Calculated properties

With DFT-LDA, we obtain for ferroelectric orthorhombic HfO$_{2}$ (remark: doubtful: it includes the strain energy of another functional's geometry) a formation energy per atom of -4.01 eV per atom. As measured, HfO2 (phase not stated) has a formation enthalpy of -1113 kJ/mol (298 K).
With PET-OMAD-S (machine-learned potential), we obtain for cubic BN in F$\bar{4}$3m a formation energy per atom of -1.39 eV per atom. Experiment gives BN (F-43m) a formation enthalpy of -266.9 kJ/mol (powder, 298.15 K, fluorine bomb calorimetry).
With DFT-LDA, we obtain for orthorhombic Ir$_{2}$NiSi$_{6}$ in Immm a formation energy per atom of -0.54 eV per atom.
With PET-OMat-S (machine-learned potential), we obtain for monoclinic In$_{3}$GaSb$_{2}$N$_{2}$ in Pm a formation energy per atom of 0.09 eV per atom.
With DFT (PBEsol), we obtain for Nb2Cr2CN in P4mm a formation energy per atom of -0.65 eV per atom.
Calculations on trigonal Ru$_{9}$Hg$_{3}$BC$_{2}$ in P$\bar{3}$m1 with RPBE (remark: doubtful: it includes the strain energy of another functional's geometry) yield a formation energy per atom of 0.42 eV per atom.
Calculations on Al2B3P5 in Cm with PET-MAD-S 1.6 (machine-learned potential) yield a formation energy per atom of -0.36 eV per atom.
Calculations on Hf2Nb3CN4 in Cm with DFT (PBE) yield a formation energy per atom of -1.37 eV per atom.
With DFT-LDA, we obtain for orthorhombic LaNiGa$_{2}$ in Cmmm (remark: doubtful: it includes the strain energy of another functional's geometry) a formation energy per atom of -0.61 eV per atom.
With DFT (PBE), we obtain for monoclinic Mg$_{2}$ZnCd$_{3}$O$_{6}$ in Cm (remark: doubtful: it includes the strain energy of another functional's geometry) a formation energy per atom of -1.51 eV per atom.
Calculations on Sr2Pb2Bi3Cl3 in Cm with DFT-LDA (remark: doubtful: it includes the strain energy of another functional's geometry) yield a formation energy per atom of -1.12 eV per atom.
With DFT (PBEsol), we obtain for monoclinic Sc$_{2}$O$_{3}$ in C2/m a formation energy per atom of -3.59 eV per atom. As measured, Sc2O3 (Ia-3) has a formation enthalpy of -1908.7 kJ/mol (298 K).
With AM05, we obtain for a sheet of 2H-TaS$_{2}$ in P6$_{3}$/mmc (thickness 1 layer) (remark: doubtful: it includes the strain energy of another functional's geometry) a formation energy per atom of -1.04 eV per atom.
With DFT (PBEsol), we obtain for monoclinic Ni4PdIrZr2Si8 in Pm, monoclinic a formation energy per atom of -0.59 eV per atom.
With DFT-LDA, we obtain for monoclinic BiSbSeTe$_{2}$ in Pm (remark: doubtful: it includes the strain energy of another functional's geometry) a formation energy per atom of -0.18 eV per atom.
With PET-MAD-S 1.6 (machine-learned potential), we obtain for Zn3CdTe2Se2 in Fmm2 a formation energy per atom of -0.69 eV per atom.